Computed values

1. Tl2CdSnSe4 (space group I-42m): B3LYP theoretical band-gap energy 1.9 eV [observed: band gap 1.32 eV (300 K, optical absorption)]
2. Aurivillius-phase strontium bismuth niobium oxide (space group Cmc21, #36), r2SCAN-optimized structure: DD-RSH-CAM with spin-orbit coupling theoretical band-gap energy 4.3 eV [observed: band gap 3.43 eV (powder, UV-visible absorption edge)]
3. Cs5P5Se12 (space group P-4), on the r2SCAN+rVV10 structure: r²SCAN0 theoretical band-gap energy 3.0 eV [observed: optical gap 2.17 eV (approximate, absorption edge)]
4. GdFeO3-type YTiO3: PBE0 theoretical band-gap energy 2.9 eV [observed: band gap 1.0 eV (perovskite, Mott insulator)]
5. K3NaSn3Se8 (space group P4/nbm, #125): r²SCANh theoretical band-gap energy 2.5 eV [observed: K3NaSn3Se8 (tetragonal): band gap 2.2 eV]
6. NaAl11O17 (sodium β-alumina) (space group P63/mmc, #194): r²SCAN theoretical band-gap energy 5.5 eV [observed: band gap 6.0 eV (β-alumina)]
7. HgCl2 (space group Pnma), on the r2SCAN+rVV10 structure: G0W0@r²SCAN, plus r²SCAN's shift by spin-orbit coupling theoretical band-gap energy 5.2 eV [observed: band gap 4.4 eV]
8. LiV3O8 (lithium trivanadate) (space group P21/m, #11): r²SCAN+D4 theoretical band-gap energy 1.9 eV
9. K2EuSiSe5 (space group P21/c, #14), structure from r2SCAN with the rVV10 vdW correction: CAM-B3LYP theoretical band-gap energy 5.0 eV [observed: band gap 2.0 eV (monoclinic)]
10. Ba2GdNbO6 (space group I4/m): r²SCAN0 theoretical band-gap energy 5.7 eV
11. AgBiP2Se6 (space group R-3, #148): B3LYP (remark: it relaxed far from the starting structure) theoretical band-gap energy 2.6 eV [observed: band gap 1.44 eV (single crystal, optical transmission)]
12. spinel zinc cobaltite, at the r2SCAN+U geometry: r²SCAN with spin-orbit coupling theoretical band-gap energy 1.6 eV [observed: ZnCo2O4 (Fd-3m): optical gap 2.26 eV (film, optical transmission)]